In the lab, undoped CoI2O6 (P21) shows a band gap of 3.7 eV (powder, optical absorption edge). According to HSE06, a N-on-O substitution (site 1 of 6) in monoclinic CoI2O6 in P21 (substitution level 1/24) (remark: doubtful) has a calculated maximum gap around the Fermi energy of 2.348 eV.

At the r2SCAN level, rhombohedral Al2Cu2Ag3 in R3m shows a mean atomic volume of 15.2 A^3/atom.

According to PET-OMat-S (machine-learned potential), orthorhombic HgBa2Sb2 in Cmc21 (remark: without LO-TO splitting) has a highest phonon wavenumber at q = 0 (without LO–TO splitting) of 116 cm⁻¹.

At the PBEsol level, the (111) surface of Y6Al2O in Fm-3m (16.4 Å film) shows a surface energy per unit area of 1.22 J/m².